formula; space group; system; theory; result; experiment
WMo3; Pmma; -; DFT (PBEsol); "unit-cell edge length a 3.138 Å; lattice constant b 4.438 Å; c lattice constant 8.878 Å; density ρ 12.67 g/cm3; mean distance to the closest neighbouring atom 2.715 Å"; -
hexagonal diplatinum silicide; -; -; DFT (PBEsol); "unit-cell edge length a 6.488 Å; c lattice constant 3.547 Å; density ρ 16.11 g/cm3; mean distance to the closest neighbouring atom 2.417 Å; distance from platinum to the closest atom in its first coordination shell 2.369 Å; longest center-to-vertex distance in the Pt coordination polyhedron 2.839 Å"; a = 6.436, c = 3.569 Å (β, Fe2P type), density = 16.271 g/cm³ (β, Fe2P type, X-ray density)
PZO; Amm2; -2.4% biaxial strain in the (001) plane; DFT (PBE); "unit-cell edge length a 4.063 Å; lattice constant b 5.782 Å; c lattice constant 6.223 Å; density ρ 7.869 g/cm3; mean distance to the closest neighbouring atom 2.096 Å; distance from zirconium to the closest atom in its first coordination shell 2.011 Å"; "PbZrO3 (Amm2): a = 4.134, b = 5.89, c = 5.897 Å (diffraction, on the paper's own axes); unstrained PbZrO3 (Pbam): density = 8.3 g/cm³"
Hg2Zn5S6Te; R3m; -2% biaxial strain in the (0001) plane; DFT (PBEsol); "unit-cell edge length a 3.868 Å; c lattice constant 69.66 Å; density ρ 5.783 g/cm3; mean distance to the closest neighbouring atom 2.364 Å; distance from zinc to the closest atom in its first coordination shell 2.275 Å; longest center-to-vertex distance in the Zn coordination polyhedron 2.617 Å"; -
SbGe2BiSe5; P3m1; -; rev-vdW-DF2; "unit-cell edge length a 4.011 Å; c lattice constant 16.75 Å; density ρ 6.197 g/cm3; mean distance to the closest neighbouring atom 2.772 Å"; -
Hf3ZrO8; P-4m2; -; DFT (PBE); "unit-cell edge length a 3.607 Å; c lattice constant 10.47 Å; density ρ 9.197 g/cm3; mean distance to the closest neighbouring atom 2.079 Å"; -
alpha-magnesium hydride; P42/mnm; at 8 GPa; DFT (PBE); "unit-cell edge length a 4.288 Å; c lattice constant 2.939 Å; density ρ 1.618 g/cm3; mean distance to the closest neighbouring atom 1.847 Å; distance from magnesium to the closest atom in its first coordination shell 1.847 Å; longest center-to-vertex distance in the Mg coordination polyhedron 1.888 Å"; "MgH2 (P42/mnm) at ambient pressure: density = 1.45 g/cm³; MgH2 (tetragonal, P42/mnm) at ambient pressure: a = 4.517, c = 3.02 Å"
PbHgSe2; P4/mmm; at 1.5 GPa; r2SCAN meta-GGA; "unit-cell edge length a 4.190 Å; c lattice constant 5.903 Å; density ρ 9.065 g/cm3; mean distance to the closest neighbouring atom 2.951 Å"; -
WMo3O12; Pm; -1% biaxial strain in the (001) plane; rev-vdW-DF2; "unit-cell edge length a 3.830 Å; lattice constant b 3.684 Å; c lattice constant 14.41 Å; density ρ 5.419 g/cm3; mean distance to the closest neighbouring atom 1.776 Å; distance from tungsten to the closest atom in its first coordination shell 1.710 Å"; -
Ta2W2CN; P2/m; +0.75% uniaxial strain along [100]; r2SCAN meta-GGA; "unit-cell edge length a 4.802 Å; lattice constant b 3.059 Å; c lattice constant 5.310 Å; density ρ 16.09 g/cm3; mean distance to the closest neighbouring atom 2.138 Å; distance from tantalum to the closest atom in its first coordination shell 2.148 Å"; -
Cu2SSe; P3m1; at 5 GPa; DFT (PBE); "unit-cell edge length a 3.814 Å; c lattice constant 16.73 Å; density ρ 5.629 g/cm3; mean distance to the closest neighbouring atom 2.261 Å; distance from copper to the closest atom in its first coordination shell 2.216 Å; longest center-to-vertex distance in the Cu coordination polyhedron 2.357 Å"; -
LaRu2P2; I4/mmm; -; DFT (PBE); "unit-cell edge length a 4.047 Å; c lattice constant 10.86 Å; density ρ 7.523 g/cm3; mean distance to the closest neighbouring atom 2.518 Å"; a = 4.025, c = 10.662 Å (ThCr2Si2-type tetragonal, powder X-ray diffraction)